First-principles data

crystal  symmetry  case  theory  calculated bandgap energy [eV]  experiment
AgNCO  Cmcm, no. 63  +1.6% biaxial strain parallel to (010)  EV93  2.28  unstrained AgNCO (Cmcm): optical gap = 4.0 eV (optical)
AlBN2  Pmn21  +3% biaxial strain in the (100) plane  GLLB-SC  6.33  -
YMnAl$_2$  Cmcm, no. 63  -  PBEsol+DMFT  0.00  -
TiGeO$_4$  I$\bar{4}$m2, no. 119  +1% biaxial strain parallel to (001)  LDA  2.35  -
Sr2SnSiGe  Pm  -  BEEF-vdW  0.00  -
ordered Al$_2$Sn$_{0.5}$Si$_{0.5}$Te  I$\bar{4}$, no. 82  lattice fixed to that of Al$_4$SnSiSe$_2$  r²SCAN  0.99  -
4H-ZnS  -  uniaxially strained by -2.4% along [11$\bar{2}$0]  vdW-DF3-opt2  1.91  unstrained ZnS (4H, P63mc): band gap = 3.85 eV
In$_3$Al$_2$N$_2$As$_3$  R3m, no. 160  lattice fixed to that of In$_3$Al$_2$N$_2$P$_3$  HSE12s  0.00  -
ordered Mg$_{0.25}$Cd$_{0.75}$Se  P$\bar{4}$3m, no. 215  -  MVS  2.36  -
Ba$_2$MgAl$_2$As$_4$  C2/m, no. 12  -  sX-LDA  0.55  -
KAuH$_2$  Immm, no. 71  -  AM05  0.75  -
A15 Mo$_3$Ir  -  uniaxial strain ∥ [111]: +2%, transverse dimensions constant  HSE  0.00  unstrained Mo3Ir (Pm-3n): band gap = 0 eV (a metal, no gap)
Cu$_3$Si  Pmm2, no. 25  -  HISS  0.00  -
InSe  Pnnm  -  HSE  1.79  InSe (phase not stated): band gap = 1.26 eV (bulk)
In$_3$P$_2$As  P3m1, no. 156  -  HSE  0.95  -
ordered Al$_{1.5}$Ga$_{0.5}$SbBi  Fmm2, no. 42  uniaxially strained by -2% along [010]  CAM-B3LYP+SOC  2.42  -